PBE gives the (11-20) surface of Cd2Be2S3Te (space group P3m1) (5.9 Å film) an E_vac − E_VBM of 5.63 eV.
PBE gives cubic perovskite RbZnF3 (space group Pm-3m) a volume of 14.7 Å³/atom. When RbZnF3 (P63/mmc) is measured, the volume is 14.50 Å³/atom (diffraction).
PBE predicts that rhombohedral Al1 Ga1 S3 (space group R3c, #161) has a volume of 18.2 Å³/atom.
PBEsol gives the (110) surface of rock-salt ScSb (space group Fm-3m) (10.2 Å film) (remark: doubtful: it includes the strain energy of another functional's geometry) a surface energy per unit area of 1.19 J/m².
PBEsol predicts that a neutral Ga-on-Cd antisite in defect chalcopyrite CdGa2Se4 (space group I-4) (under +3% of biaxial strain in the (001) plane, 35-atom cell) has a mean outward NN displacement Δr around the defect of -0.093 Å and a largest atomic shift in the host crystal of 0.103 Å.
PBEsol gives the (11-20) surface of zeta-Nb4C3 (6.2 Å thin film) a mean nearest-neighbour distance of 2.083 Å, a film thickness measured between the outermost atomic centers of 4.678 Å and a min. internuclear distance of 2.028 Å.
HSE06@PBE predicts that the (100) surface of monoclinic InGaO3 (space group C2/m, #12) (6.4 Å thin film) has an E_vac − E_VBM of 8.04 eV.
HSE06 gives the (10-10) surface of trigonal Li1 Sb1 Te2 (space group P-3m1, #164) (3.7 Å thin film) a vacuum work function of 5.55 eV.